Compound; Symmetry; Case; measured; Method; Remark; Highest optical phonon frequency at Γ [cm-1]
BaSc₄Si₃; P4/mmm, tetragonal; -; -; PBE; without LO-TO splitting; 331
half-Heusler yttrium platinum bismuthide; -; -4.5% (111) biaxial strain, out-of-plane dimension fixed; -; PBEsol; without LO-TO splitting; 197
TiWS₂Se₂; P6̄m2, hexagonal; -; -; GFN1-xTB (tight binding); without LO-TO splitting; 345
Co₂AgPd; P2/m, monoclinic; -; -; PET-OMat-S (machine-learned potential); without LO-TO splitting; 256
CdHg₃Se₄; P4̄3m, cubic; -1% equibiaxial strain in (001); -; PET-MAD-S 1.6 (machine-learned potential); without LO-TO splitting; 175
Ga₃PAs₂; Imm2, orthorhombic; -; -; PBE; without LO-TO splitting; 351
WRuIrCo; Pmmm; -1.5% uniaxial strain along [100]; -; MACE-MPA-0 (machine-learned potential); without LO-TO splitting; 208
indium monotelluride; P6₃/mmc, hexagonal; +1.6% axial strain along [112̄0] at fixed cross-section; -; CHGNet 0.3.0+D3(BJ) (machine-learned potential); without LO-TO splitting; 177
LaGdV₂O₆; P4/mmm, tetragonal; -; -; CHGNet 0.3.0 (machine-learned potential); "not the ground state; without LO-TO splitting"; 564
CdHgSSe; P3m1, trigonal; -2% equibiaxial strain in (0001); -; PBEsol; without LO-TO splitting; 264
sphalerite zinc telluride; -; +1% equibiaxial strain in (001); unstrained ZnTe (zinc blende, F-43m): highest zone-centre phonon = 177 cm⁻¹ (single crystal, 300 K, off-resonance Raman); PBEsol; without LO-TO splitting; 184
anti-CdCl2-type caesium oxide; -; +2.4% equibiaxial strain in (0001); -; r2SCAN+D3(BJ); without LO-TO splitting; 261
Ge₃Si₅; Amm2, orthorhombic; -2.4% axial strain along [010] at fixed cross-section; -; LDA; without LO-TO splitting; 491
β-silicon nitride; -; P63 before optimization; highest zone-centre phonon = 1047 cm⁻¹ (Raman); r²SCAN; without LO-TO splitting; 1069
Y₂ScAlO₆; P4/mmm, tetragonal; -; -; SevenNet-l3i5 (machine-learned potential); without LO-TO splitting; 792
CoAl₃; Pm3̄m, cubic; +2.4% axial strain along [111] at fixed cross-section; -; SevenNet-l3i5 (machine-learned potential); without LO-TO splitting; 416